Simulation summary

calcium bromide chloride (CaBrCl) (space group P2/m), +2.4% biaxial strain in the (001) plane; DFT (PBEsol); softest optical mode frequency at q = 0 (negative if unstable) 28.01 cm-1; orientationally averaged electronic relative permittivity εr,∞ 3.069; directionally averaged long-wavelength refractive index 1.752
Hg2 Lu1 Mn1 (space group P4/mmm), +1% biaxial strain in the (100) plane; DFT (PBEsol); cell length c 6.882 Å; volumetric mass density 12.97 g cm⁻³; nearest-neighbor distance averaged over all atoms 2.921 Å; shortest Mn–neighbor distance in the first coordination shell 2.867 Å; longest center-to-vertex distance in the Mn coordination polyhedron 2.867 Å; strain perpendicular to the (100) plane -1.280 %
As (space group Cmce), -1.5% uniaxial strain along [001]; PBE+D3(BJ); longest center-to-vertex distance in the As coordination polyhedron 2.515 Å; strain averaged over the two transverse directions 0.274 %
zircon-type gadolinium vanadate, -2% biaxial strain in the (110) plane; DFT (PBE); cell volume per atom 13.9 Å3/atom; vs measured: unstrained GdVO4 (I41/amd): volume 13.63 Å³/atom (diffraction)
hexagonal tungsten carbide (space group P-6m2); DFT (PBEsol); volumetric mass density 15.79 g cm⁻³; nearest-neighbor distance averaged over all atoms 2.192 Å; lattice parameter a 2.899 Å; cell length c 2.829 Å; average nearest-neighbor distance at the 6-coordinate W site 2.192 Å; vs measured: density 15.7 g/cm³ (pore-free), a = 2.903, c = 2.833 Å (hexagonal)
A15 vanadium-gallium, at 8 GPa; DFT (PBEsol); lattice parameter a 4.660 Å; volumetric mass density 7.302 g cm⁻³; nearest-neighbor distance averaged over all atoms 2.399 Å; shortest Ga–neighbor distance in the first coordination shell 2.605 Å; longest center-to-vertex distance in the Ga coordination polyhedron 2.605 Å; ΔV/V0 -3.891 %; vs measured: V3Ga (A15, Pm-3n) at ambient pressure: a = 4.816 Å; V3Ga (Pm-3n) at ambient pressure: density 6.64 g/cm³ (x-ray lattice parameters)
lithium metasilicate (Li2SiO3) (space group Cmc21); DFT (PBE); computed electronic band gap 5.33 eV
GeSi4C4Sn (space group P3m1), at 4 GPa; DFT (LDA); average DOS within approximately ±0.2 eV of the Fermi level 0.195 states/eV per atom
silicon carbide (SiC) (space group P-6m2); rSCAN; average DOS within approximately ±0.2 eV of the Fermi level 0.265 states/eV per atom; ⟨vF⟩ 11.48 10⁵ m/s
In5P4As (space group R3m); B3LYP; computed minimum direct energy gap 1.008 eV
cubic perovskite barium bismuthate, started as R32; DFT (PBEsol); volumetric mass density 7.879 g cm⁻³; nearest-neighbor distance averaged over all atoms 2.363 Å; lattice parameter a 4.364 Å; minimum distance from Bi to any other atom 2.182 Å; vs measured: BaBiO3 (orthorhombic): density 7.88 g/cm³
diniobium carbide (Nb2C) (space group P-3m1); AM05; average DOS within approximately ±0.2 eV of the Fermi level 0.468 states/eV per atom; ⟨vF⟩ 2.971 10⁵ m/s
Ni1 Sb1 Se4 (space group P2/m); PET-OMat-S (machine-learned potential) (remark: doubtful: it relaxed to a cell whose proportions differ from the given one's by over 8%; without LO-TO splitting); highest optical phonon frequency at Γ 242 cm-1
Ag1 Li1 (space group R-3m), on the lattice of LiCu; DFT (PBE); average DOS within approximately ±0.2 eV of the Fermi level 0.300 states/eV per atom; ⟨vF⟩ 10.44 10⁵ m/s
Co1 Ni2 Pt1 (space group Pmm2); DFT (PBE); net magnetization 0.91 μ_B/atom
VNbMo2O10 (space group P4mm); LAK (remark: doubtful); average DOS within approximately ±0.4 eV of the Fermi level 0.175 states/eV per atom
Cu3 In2 O6 Y1 (space group C2/m); DFT (PBEsol); formation energy -1.57 eV/atom
scandium niobate (ScNbO4) (space group P-4m2); hybrid DFT (HSE06); computed electronic band gap 3.33 eV; vs measured: ScNbO4 (monoclinic wolframite-type, P2/c): band gap 4.8 eV (powder, UV-vis diffuse reflectance)
Bi1 Fe1 O6 Pb1 Sr1 (space group F-43m); DFT (r2SCAN) (remark: not the ground state; doubtful); cell volume per atom 13.5 Å3/atom
Bi1 Cu3 P1 (space group P-6m2); PBE+D3; average DOS within approximately ±0.2 eV of the Fermi level 0.599 states/eV per atom
C3 Ge1 Si3 Sn1 (space group P3m1), at 3 GPa; GFN1-xTB (tight binding); average DOS within approximately ±0.4 eV of the Fermi level 0.122 states/eV per atom
InGa3N4 (space group P3m1); DFT (PBEsol); me* 0.11 m0
ordered Na0.75Li0.25I (space group P-43m); PW91; computed minimum direct energy gap 4.024 eV
Hf1 O6 Se2 Sn1 Zr2 (space group Fmm2); DFT (r2SCAN); cell volume per atom 15.7 Å3/atom
Si2 Sn1 (space group P6/mmm); PET-OMat-S (machine-learned potential) (remark: doubtful: it relaxed to a cell whose proportions differ from the given one's by over 8%); ΔE (vs. I-4m2 phase) 262.8 meV atom⁻¹
ordered MoSnS3.5Se0.5 (space group P3m1); PBE+D3(BJ) (remark: doubtful); cell length c 24.07 Å
ZnSiO3 (space group R32); MACE-MPA-0 (machine-learned potential); stiffness matrix element C44 78.94 GPa
EuV6Ge6 (space group P6/mmm); PBE+U; cell volume per atom 15.9 Å3/atom
orthorhombic dinickel germanide, -3% biaxial strain in the (100) plane, other dimensions held; DFT (r2SCAN); average DOS within approximately ±0.4 eV of the Fermi level 0.413 states/eV per atom
Rh1 Ru1 Zn2 (space group Fm-3m); MACE-MPA-0 (machine-learned potential); softest optical mode frequency at q = 0 (negative if unstable) 111.3 cm-1
Ba2 Nb1 O6 V1 (space group P4/mmm), +1.5% uniaxial strain along [001], other dimensions held; MACE-MPA-0 (machine-learned potential); strain energy 1.804 meV atom⁻¹; σ_uniaxial (tensile > 0) 2.717 GPa
Ca1 Cu2 O2 (space group I41/amd); DFT (r2SCAN); computed electronic band gap 1.83 eV